Calculated properties

## orthorhombic MnFe₂Co in Pmmm, orthorhombic, [100] axis strained uniaxially by -0.75%
MEAM (force field) results
volume: 11.6 Å³/atom

## tetragonal SZO in I4/mcm, tetragonal
SevenNet-l3i5 (machine-learned potential) results
volume: 14.4 Å³/atom
expt.: SrZrO3 (Pnma): volume = 13.79 Å³/atom (diffraction)